Task: estimate the r2SCAN+U+rVV10 result for ZrSiO3 in #148.
Answer: cell volume per atom 12 Å3/atom

Task: estimate the r2SCAN+rVV10 result for RaTe3O8 in P42/m.
Answer: cell volume per atom 14 Å3/atom

Task: estimate the DFT (r2SCAN) result for MgCu2Ga3 in #123.
Answer: cell volume per atom 16 Å3/atom

Measurements on K3BiO4 (P-1) find a volume of 18.71 Å³/atom (diffraction).
Q: What does DFT (r2SCAN) give for K3BiO4 in #2?
A: The cell volume per atom is 19 Å3/atom.

Task: estimate the r2SCAN+rVV10 result for SnGe4Te4Se in R3m.
Answer: cell volume per atom 27 Å3/atom

Task: estimate the r2SCAN+U result for Sr16V8O31 in #1.
Answer: cell volume per atom 14 Å3/atom

Task: estimate the DFT (r2SCAN) result for SrCoRuO5 in #15.
Answer: cell volume per atom 13 Å3/atom

Task: estimate the hybrid DFT (HSE06) result for Cu2MnAlSe4 in #82.
Answer: cell volume per atom 23 Å3/atom

Task: estimate the DFT (r2SCAN) result for Lu11Ge10 in #139.
Answer: cell volume per atom 21 Å3/atom

Q: What does DFT (PBEsol) give for V2Si in #62?
A: The cell volume per atom is 13 Å3/atom.

Q: What does r2SCAN+rVV10 give for Zr2P3S in #99?
A: The cell volume per atom is 17 Å3/atom.

Measurements on MnSc2S4 (Fd-3m) find a volume of 21.30 Å³/atom (diffraction).
Q: What does DFT (r2SCAN) give for spinel MnSc2S4?
A: The cell volume per atom is 21 Å3/atom.

Task: estimate the r2SCAN+rVV10 result for Sc3Bi2Te in #12.
Answer: cell volume per atom 26 Å3/atom

Q: What does r2SCANh give for Rb2W(O2)4 in #167?
A: The cell volume per atom is 16 Å3/atom.

Experimentally, RuP4 (P-1) has a volume of 15.44 Å³/atom (diffraction).
Task: estimate the DFT (r2SCAN) result for beta-ruthenium tetraphosphide in #2.
Answer: cell volume per atom 16 Å3/atom

Q: What does r2SCANh give for Ba4Ce2In2O11 in #6?
A: The cell volume per atom is 17 Å3/atom.

Q: What does DFT (r2SCAN) give for MnPd12Cu6 in #148?
A: The cell volume per atom is 14 Å3/atom.

Q: What does optB86b-vdW give for Cu2HgSnSeS3 in Cm?
A: The cell volume per atom is 22 Å3/atom.

Q: What does DFT (r2SCAN) give for Ti3WC4 in #139?
A: The cell volume per atom is 10 Å3/atom.

Task: estimate the r2SCAN+U+rVV10 result for FeVSbO6 in P42nm.
Answer: cell volume per atom 11 Å3/atom

Task: estimate the DFT (r2SCAN) result for Ti3GaC2 MAX phase.
Answer: cell volume per atom 12 Å3/atom

Q: What does DFT (r2SCAN) give for DyFe2B2 in #70?
A: The cell volume per atom is 12 Å3/atom.

Q: What does HSEsol give for Cd4TeS3 in #31?
A: The cell volume per atom is 27 Å3/atom.

In experiments on BaCoO2 (P3121), the volume is 16.62 Å³/atom (diffraction).
Task: estimate the DFT (r2SCAN) result for BaCoO2 in #152.
Answer: cell volume per atom 17 Å3/atom

Task: estimate the DFT (r2SCAN) result for Hf2Zn3 in Cmcm.
Answer: cell volume per atom 17 Å3/atom

Q: What does DFT (r2SCAN) give for MgHgSn2As4 in #82?
A: The cell volume per atom is 28 Å3/atom.

Q: What does DFT (r2SCAN) give for HfIn4C4 in P-3m1?
A: The cell volume per atom is 16 Å3/atom.

When GaTe (C2/m) is measured, the volume is 29.94 Å³/atom (diffraction).
Q: What does vdW-DF3-opt2 give for GaTe (gallium monotelluride) in #160?
A: The cell volume per atom is 30 Å3/atom.

Task: estimate the r2SCANh result for chalcopyrite BeSiAs2 in I-42d.
Answer: cell volume per atom 19 Å3/atom

Q: What does r2SCAN+rVV10 give for Ba3Ag2Au3 in Cmcm?
A: The cell volume per atom is 29 Å3/atom.

Task: estimate the DFT (r2SCAN) result for hR24-tungsten triboride.
Answer: cell volume per atom 9 Å3/atom

Q: What does r2SCAN+rVV10 give for Tl2ZnSnS4 in I-42m?
A: The cell volume per atom is 24 Å3/atom.